Calculated properties

Calculations on the barium ruthenium oxide Ba₄Ru₃O₁₀ (Cmce) with r2SCANh yield a volume of 14.7 Å³/atom.
Calculations on VMoO5 (P4/n) with SCAN yield a volume of 13.1 Å³/atom. Experimentally, it has a volume of 13.30 Å³/atom (diffraction).
Calculations on rock-salt YbS with PBE0 yield a unit-cell edge length a of 5.708 angstrom. As measured, it has a = 5.68 Å.
Calculations on Cs₂AgBiBr₆ double perovskite with RPBE (remark: the highest polar mode's) yield a transverse optical phonon frequency at the Γ point of 110 cm-1.
With DFT (PBEsol), we obtain for inverse spinel Fe₂TiO₄ (Imma) (remark: in the model cell's axes, which needn't be the real crystal's) an elastic modulus C11 of 217 GPa, an elastic modulus C12 of 134 GPa, an elastic modulus C13 of 143 GPa, an elastic modulus C33 of 228 GPa, an elastic modulus C44 of 42.3 GPa and an elastic modulus C66 of 30.8 GPa.
With r2SCAN+D3, we obtain for Sr(NO₃)₂ (Pa3̄) an ε(0) of 5.5. In experiments on Sr(NO3)2 (Pa-3), the static permittivity is 5.17.
Calculations on D024 TiPd₃ with HSEsol yield a volume of 14.3 Å³/atom. As measured, TiPd3 (Pm-3m) has a volume of 13.94 Å³/atom (diffraction).
With r2SCAN+rVV10, we obtain for calcite-type VBO₃ a m_spin(V) of 1.59 Bohr magnetons.
Calculations on alpha-Gd with rev-vdW-DF2 yield an elastic modulus C33 of 73.5 GPa, an elastic modulus C44 of 20.1 GPa and an elastic modulus C66 of 23.4 GPa. Experimentally, it has a C33 of 71.91 GPa (hexagonal, single crystal, 298 K) and a C44 of 20.7 GPa (α, hcp, single crystal, 298 K, adiabatic).
With rVV10, we obtain for K₂Zn(CN)₄ (Fd3̄m) a calculated smallest direct band-gap energy Eg,dir of 6.01 eV.
Calculations on B2 RuGa (Pm3̄m) with r2SCAN+rVV10 yield a m_spin(Ru) of 0.00 Bohr magnetons.
With r2SCAN, corrected for spin-orbit coupling, we obtain for UAl3 (Pm-3m) an E_form of -0.29 eV atom⁻¹. Measurements on it find a formation enthalpy of -0.296 eV/atom (298 K).
With optB88-vdW, we obtain for hexagonal Pd₂Ge a volume of 15.4 Å³/atom.
Calculations on Eu₃Sb₄S₉ (Pnma) with hybrid DFT (HSE06) yield a m_spin(Eu) of 6.91 Bohr magnetons.
Calculations on HgSO₄ (Pmn2₁) with hybrid DFT (HSE06) yield a calculated smallest direct band-gap energy Eg,dir of 3.70 eV.
Calculations on AgIO₃ (Pca2₁) with BEEF-vdW (remark: it relaxed far from the starting structure) yield an E_form of -0.30 eV atom⁻¹. When it is measured, the formation enthalpy is -171.1 kJ/mol (298 K).